Calculated properties

According to PBEsol, the Al5 As2 P3(100) surface in Imm2, #44 (slab thickness = 7.9 Å) has an ionization potential (IP) of 5.62 eV.

According to MACE-MPA-0 (machine-learned potential), In2 N5 Y3 in Immm, #71 has a Debye temperature from elastic wave velocities of 510.4 K.

At the HSE06@PBE level, a neutral N vacancy (next to 1 Ge and 2 Si) in GeSiN2O in P21 (30-atom cell) shows a calculated widest gap in the density of states around E$_{F}$ of 2.002 eV, a calculated E$_{LUMO}$ − E$_{HOMO}$ of 1.330 eV, a total magnetic moment per cell of 1 Bohr magnetons and a largest local magnetic moment (spin contribution) of 0.139 Bohr magnetons.

At the PBEsol level, Co1 Ni1 Pd6 in P4/mmm, #123 shows a near-Fermi-level density of states (DOS, window half-width ≈ 0.4 eV) of 1.468 states/eV per atom, a spin polarisation of the electronic states near the Fermi level of -46.84 % and a largest local magnetic moment (spin contribution) of 2.037 Bohr magnetons.

According to PBE, Si5 Sn3 in Pm, #6 has a bulk modulus K of 62 GPa.

According to PET-OMat-S (machine-learned potential), ilmenite nickel(II) titanate in R$\bar{3}$, #148 (remark: not the ground state) has a cell volume per atom of 10.4 Å3/atom. As measured, it has a volume of 10.11 Å³/atom (diffraction).

At the PBE level, the Al1 Ga1 In1 P3(11$\bar{2}$0) surface in P3m1, #156 (slab thickness = 7.9 Å) shows an ionization potential (IP) of 5.47 eV.

According to SevenNet-l3i5 (machine-learned potential), a neutral B vacancy (site 1 of 2) in β-MoB2 in R-3m (24-atom cell, Mo-rich) has a formation energy of 1.24 eV.

At the HSEsol level, Al3 As2 Ga1 P1 Sb1 in Cm, #8 shows a calculated bandgap of 1.40 eV.

At the PBEsol level, F substituting for O in RuO2 in P42/mnm (6.25% F) shows a near-Fermi-level density of states (DOS, window half-width ≈ 0.4 eV) of 0.619 states/eV per atom.

According to PBEsol, Ge3 Ni3 Pd1 Si1 in Pm, #6 has a density of 8.129 g/cm³, a mean nearest-neighbour (NN) spacing of 2.348 Å, a c of 11.68 Å, a β (conventional cell) of 90.29 deg, an average distance d$_{avg}$ from Pd to the 10 nearest atoms of 2.612 Å and an average distance d$_{avg}$ from Ni to the 10 nearest atoms of 2.561 Å.

According to PBE+D3(BJ), a sheet of Hf2Se3S3 in Pm (2 layers) has a mean nearest-neighbour (NN) spacing of 2.450 Å, a thickness excluding van der Waals radii of 15.18 Å and a mean layer spacing of 9.043 Å.